First-principles data

compound & space group & system & experiment & theory & result \\
\hline
rhombohedral ScInAl$_2$O$_6$ & R3 & point defect Sn$_{Al}$ (site 1 of 2), substituted fraction x = 1/8 & - & PBE & unit-cell edge length a 5.218 Å; lattice constant c 13.61 Å; mean dopant–neighbour distance over the 6 closest atoms 2.097 Å; volume change per atom 3.850 % \\
hexagonal ordered Si$_{0.5}$Sn$_{0.5}$ & P6$_3$mc & (10$\bar{1}$0)-oriented surface, hydrogen-terminated film, 11.1 Å thick & - & HSE06@PBE & computed lowest direct bandgap 1.405 eV \\
hexagonal NaPt$_3$B & P6/mmm & neutral point defect V$_{Na}$ (14-fold site), 30-site supercell & - & WC & average DOS within approximately ±0.4 eV of the Fermi level 0.301 states/eV per atom \\
trigonal WSSe & P$\bar{3}$m1 & isolated sheet, 2-layer-thick film & - & RPBE & CBM depth below vacuum 4.15 eV \\
In2AsSb & P3m1 & (11-20) surface, 6.8 Å film & InAs0.50Sb0.50 (alloy, zinc blende, F-43m): band gap = 0.11 eV (film, 5 K, magneto-infrared transmission) & HSE06 & computed lowest direct bandgap 1.576 eV \\
monoclinic GeSiN$_2$O & P2$_1$ & point defect Ga$_{Si}$, substituted fraction x = 1/6 & - & PBEsol & substitution energy 4.27 eV \\
Li3As & Pm-3m & (111) surface, 4.5 Å film & - & r2SCAN & CBM depth below vacuum 4.05 eV \\
trigonal Pb$_3$Si$_2$GeC$_6$ & P31m & - & - & r2SCAN & effective mass of electrons 0.13 m_0 \\
trigonal ordered ZnS$_{0.75}$Se$_{0.25}$ & P3m1 & (11$\bar{2}$0)-oriented surface, 7.7 Å thick layer & - & r2SCAN & CBM depth below vacuum 3.28 eV \\
trigonal Cu$_3$Zn$_2$Pd & P$\bar{3}$m1 & - & - & MS2 & volume 12.6 Å^3/atom \\
AgO4I & I-42m & (110) surface, 7.4 Å film & - & PBE & avg. NN distance r$_{NN}$ 1.892 Å; slab thickness between the outermost nuclei 6.200 Å; shortest interatomic distance 1.802 Å \\
chalcopyrite CuAlSe$_2$ & I$\bar{4}$2d & neutral point defect Al$_{i}$, 32-atom supercell, referenced to the pure elements & - & PBEsol & formation enthalpy 2.81 eV \\
orthorhombic ZnBi & Pbca & - & - & LDA & unit-cell edge length a 6.316 Å; cell length b 7.833 Å; lattice constant c 8.195 Å; crystal density 8.988 g/cm^3; avg. NN distance r$_{NN}$ 2.637 Å; shortest interatomic distance 2.578 Å \\
monoclinic ordered NiGe$_{0.5}$Si$_{0.5}$ & P2$_1$/m & (001)-oriented surface, 5.7 Å thick layer & - & r2SCAN & avg. NN distance r$_{NN}$ 2.281 Å; slab thickness between the outermost nuclei 4.541 Å; shortest interatomic distance 2.249 Å \\
trigonal KLiNb$_2$Se$_4$ & P$\bar{3}$m1 & (11$\bar{2}$0)-oriented surface, 3.5 Å thick layer & - & PET-OMat-S (machine-learned potential) & surface energy 0.72 J m⁻² \\
B1 ZrN & - & (110)-oriented surface, 11.2 Å thick layer & - & PBEsol & average DOS within approximately ±0.2 eV of the Fermi level 0.405 states/eV per atom \\